DFT results

CuSe3SrY (Cmcm, orthorhombic) / DFT-PBEsol (remark: doubtful) / average high-frequency dielectric constant 7.958 / static refractive index n(0) averaged over directions 2.821
AgCu (P6_3/mmc, hexagonal) / M06-SX / near-Fermi-level density of states (DOS, window half-width ≈ 0.2 eV) 0.198 states/eV per atom / avg. Fermi velocity vF 11.16 10⁵ m/s
ordered Mg0.5Cd0.5O (R-3m, rhombohedral) / WC (remark: doubtful: it includes the strain energy of another functional's geometry) / formation energy from the elements -1.9 eV atom⁻¹
K2NiF4-type Ca2O4Si (I4/mmm, tetragonal), +1% (100) biaxial strain / BEEF-vdW / theoretical minimum direct band gap 5.202 eV
CdHg2ZnTe4 (R3m) / DFT-r2SCAN (remark: without LO-TO splitting) / maximum zone-center phonon frequency (no LO-TO splitting) 178 cm-1
W3VCN (Imm2), +1.5% biaxial strain in the (010) plane / HSE12s / theoretical band-gap energy 0.0 eV
Ag2PbTe4Zn (I-4, tetragonal) / SevenNet-0 (machine-learned potential) / modulus of rigidity (Hill average) 5.06 GPa / isotropic Young's modulus in the Voigt–Reuss–Hill (VRH) scheme 14.47 GPa / elastic stiffness constant C11 38.13 GPa / elastic stiffness constant C12 31.96 GPa / elastic stiffness constant C13 31.94 GPa / elastic stiffness constant C33 38.61 GPa
ZrNbAl4 (F-43m) / r²SCAN-L / near-Fermi-level density of states (DOS, window half-width ≈ 0.2 eV) 0.394 states/eV per atom
CdZn4S3Te2 (R3m), at 2 GPa / MACE-MPA-0 (machine-learned potential) (remark: without LO-TO splitting) / maximum zone-center phonon frequency (no LO-TO splitting) 306 cm-1
AlInO3 (R3m, rhombohedral) / DFT-r2SCAN (remark: without LO-TO splitting) / maximum zone-center phonon frequency (no LO-TO splitting) 671 cm-1
AsMgPt5 (P4/mmm, tetragonal) / DFT-r2SCAN / frequency of the lowest Γ-point optical mode (negative values denote imaginary frequencies) 72.58 cm-1
Cd2HgSSe2TeZn (Pm, monoclinic) / Stillinger-Weber (force field) / mean atomic volume 27 A^3/atom
4H-Ge (P6_3/mmc, hexagonal), P63/mmc starting geometry / DFT-PBEsol / frequency of the lowest Γ-point optical mode (negative values denote imaginary frequencies) 46.85 cm-1 / lattice thermal conductivity at 300 K, averaged over x, y and z 36.79 W m-1 K-1 / lattice thermal conductivity perpendicular to the c axis at 300 K 38.22 W m-1 K-1 / lattice thermal conductivity κL along c at 300 K 33.93 W m-1 K-1 / Tr(κL)/3 at 300 K with zero isotopic mass variance 40.80 W m-1 K-1; vs experiment: Ge (Fd-3m): thermal conductivity 60 W/(m K) (300 K, handbook value); Ge (diamond, Fd-3m): thermal conductivity 0.6 W/(cm K) (300 K), thermal conductivity 58.6 W/(m K)
InN4Sc2Y (R3m, rhombohedral) / TM / harmonic average of the effective mass of holes over crystal directions 0.420 mₑ
InOSc2Ti (P4/mmm, tetragonal), at the lattice parameters of Sc2TiAlO / DFT-HSE06 / net magnetization 0.3 Bohr magnetons per atom
HfTiO4 (P2/c), on the lattice of HfZrO4 / DFT-PBEsol / theoretical minimum direct band gap 2.702 eV
AlHfZr6 (P-6m2, hexagonal) / TM / mean atomic volume 22 A^3/atom
ordered NbSe0.75S0.25 (P-6m2, hexagonal) / DFT-r2SCAN / frequency of the lowest Γ-point optical mode (negative values denote imaginary frequencies) 93.94 cm-1
As4CdGeSiZn (I-4, tetragonal) / DFT-HSE06 / energy relative to the composition-weighted average of Zn2GeSiAs4 and Cd2GeSiAs4 in their I-42m forms 6.337 meV per atom
Ge2Si (Cm, monoclinic) / DFT-r2SCAN / highest zone-center phonon frequency of the computed cell 409.7 cm-1
BaRu2Sb2 (I4/mmm, tetragonal) / HSEsol / near-Fermi-level density of states (DOS, window half-width ≈ 0.2 eV) 0.226 states/eV per atom
AlCW2 (P6_3/mmc, hexagonal), -2.25% biaxial strain in (10-10), no Poisson relaxation / DFT-HSE06 (remark: without LO-TO splitting) / maximum zone-center phonon frequency (no LO-TO splitting) 755 cm-1
TiAu (P4/mmm) / SCAN (remark: doubtful: it relaxed to a cell whose proportions differ from the given one's by over 8%) / theoretical band-gap energy 0.0 eV
SiW (P4/nmm, tetragonal) / DFT-r2SCAN / mean atomic volume 14 A^3/atom
AlGa2N3 (P3m1, trigonal), uniaxial [0001] strain of +1.5% / DFT-HSE06 / theoretical minimum direct band gap 3.500 eV; vs experiment: AlGa2N3 (alloy, P63mc): band gap 4.09 eV (film, photoluminescence peak)
ZrPb (Cmcm) / DFT-PBEsol (remark: doubtful) / avg. Fermi velocity vF 3.258 10⁵ m/s
ordered MgSe0.5S0.5 (P-4m2, tetragonal), 3/3 SL / PET-OMat-S (machine-learned potential) / mean atomic volume 25 A^3/atom
N2SiZn (P3m1, trigonal) / DFT-PBEsol / average electron effective mass 0.24 mₑ
Sr2IrNi2 (Immm) / DFT-r2SCAN / formation energy from the elements -0.1 eV atom⁻¹
CdMg2Te4Zn (Amm2, orthorhombic) / DFT-r2SCAN / average electron effective mass 0.17 mₑ
AgAs2Ba2Li (P-6m2, hexagonal) / DFT-PBEsol / frequency of the lowest Γ-point optical mode (negative values denote imaginary frequencies) 66.11 cm-1
MnNa2S4Sn (I-4, tetragonal), +1% (001) biaxial strain / PBEsol+DMFT / largest local d moment surviving at long times in the paramagnet 4.772 μ_B / instantaneous d-shell moment (maximum over sites) 4.796 μ_B